First-principles data

PBEsol predicts that Zn3SSeTe (Cm) (remark: without LO-TO splitting) has a highest optical phonon frequency at Γ of 303 cm⁻¹. r2SCAN predicts that Ag4Al3 (Immm) (+1% biaxial strain in the (001) plane) (remark: without LO-TO splitting) has a highest optical phonon frequency at Γ of 287 cm⁻¹. SevenNet-0 (machine-learned potential) predicts that Cu1 La2 Li1 O2 S2 (P-4m2) (remark: without LO-TO splitting) has a highest optical phonon frequency at Γ of 495 cm⁻¹. HSE06 predicts that Ca2 Ni1 Rh1 Zn1 (Imm2) (at 3 GPa) (remark: without LO-TO splitting) has a highest optical phonon frequency at Γ of 226 cm⁻¹. r2SCAN predicts that Ga3 Hf2 Zr1 (Cmmm) (remark: without LO-TO splitting) has a highest optical phonon frequency at Γ of 222 cm⁻¹. HSE06 predicts that B2 N1 Rh2 Sr1 (I4/mmm) (at 2.5 GPa) (remark: without LO-TO splitting) has a highest optical phonon frequency at Γ of 1203 cm⁻¹. PET-OMat-S+D3(BJ) (machine-learned potential) predicts that ordered Ga0.4Al0.6Bi (I-4m2) (remark: without LO-TO splitting) has a highest optical phonon frequency at Γ of 305 cm⁻¹. r²SCAN+rVV10 gives hexagonal molybdenum(IV) telluride (+4.5% shear strain between [1-100] and [0001]) (remark: without LO-TO splitting) a highest optical phonon frequency at Γ of 294 cm⁻¹. Measurements on unstrained MoTe2 (P63/mmc) find a highest zone-centre phonon of 290 cm⁻¹ (micro-Raman). PBEsol predicts that HP-clinoenstatite magnesium metasilicate (-1.5% biaxial strain in the (001) plane) (remark: without LO-TO splitting) has a highest optical phonon frequency at Γ of 1061 cm⁻¹. In the lab, unstrained MgSiO3 (R-3) shows a highest zone-centre phonon of 802 cm⁻¹ (powder, 293 K, Raman spectroscopy). PET-OMat-S+D3(BJ) (machine-learned potential) gives InGa3Te2S2 (P3m1) (remark: without LO-TO splitting) a highest optical phonon frequency at Γ of 295 cm⁻¹. PBEsol predicts that Rh3 V1 (Pm-3m) (+0.75% uniaxial strain along [111]) (remark: without LO-TO splitting) has a highest optical phonon frequency at Γ of 238 cm⁻¹. HSE12s predicts that Sr2RuAlO6 (Fm-3m) (+1.5% biaxial strain in the (001) plane, other dimensions held) (remark: not the ground state; without LO-TO splitting) has a highest optical phonon frequency at Γ of 834 cm⁻¹.